Calculated properties

Crystal	Symmetry	System	Theory	Result	expt.
Tl2CdSnSe4	I-42m	-	hybrid DFT (HSE06)	calculated band gap 1.11 eV	band gap 1.39 eV (optical)
half-Heusler ZrRhSb	-	-	r2SCAN+rVV10, harmonic	top of the phonon spectrum by r2SCAN 250 cm⁻¹; most imaginary phonon (negative, or 0 if there is none) by r2SCAN 0 cm⁻¹; lowest optical phonon at Γ (negative if imaginary) by r2SCAN 187 cm⁻¹; mean frequency of Sb's vibrations by r2SCAN 153 cm⁻¹; root-mean-square displacement of Sb along one axis at 298 K by r2SCAN with dispersion forces 0.064 Å	-
TiNBr (titanium nitride bromide)	R-3m	-	r2SCAN+D4	mean electron mass 1.26 electron masses	-
Li2SiF6	P321	-	r2SCAN+rVV10	shear modulus 34 GPa; Young's modulus 85 GPa	-
AgMg2InS4	Cm	-	hybrid DFT (HSE06)	calculated band gap 1.70 eV	-
KMgAs	P4/nmm	-	hybrid DFT (HSE06)	calculated band gap 1.96 eV	-
NaSbSe2	R-3m	-	r2SCAN+rVV10	net moment 0.00 μB per atom	-
KNaTe	P63/mmc	-	r2SCAN+rVV10	net moment 0.00 μB per atom	-
cubic rubidium tribromoplumbate	Pm-3m	-	r2SCAN+rVV10, averaged at 300 K	mean hole mass 0.17 mₑ	-
TaH2	Fm-3m	-	PBEsol with the coupling to phonons	Sommerfeld coefficient γ 4.11 mJ/(mol K²)	-
Ca2SbBr	R-3m	-	r2SCAN, of the electrons alone, at long wavelengths	birefringence 0.244; refractive index 2.443	-
SrPtAl3	I4mm	-	linear response in r2SCAN	electron-phonon coupling λ in r2SCAN 0.37	-
InAl3	Pm-3m	-	PBEsol, at 300 K with vibrations	volume at 300 K with vibrations by PBEsol 19.11 Å³ per atom	-
Ni3Sn-type La3Al	P63/mmc	-	DFT (r2SCAN)	volume 30.9 Å³ per atom	-
KLiTe	P63/mmc	-	G0W0@r2SCAN (with r2SCAN's spin-orbit coupling added)	calculated least direct gap by G0W0 with spin-orbit coupling 4.05 eV; calculated excess of the least direct gap over the band gap by G0W0 with spin-orbit coupling 0.00 eV	-
elpasolite Cs2NaLuCl6	Fm-3m	without spin polarization	r2SCAN+rVV10	density 3.83 g/cm³; cohesive energy 4.04 eV/atom	-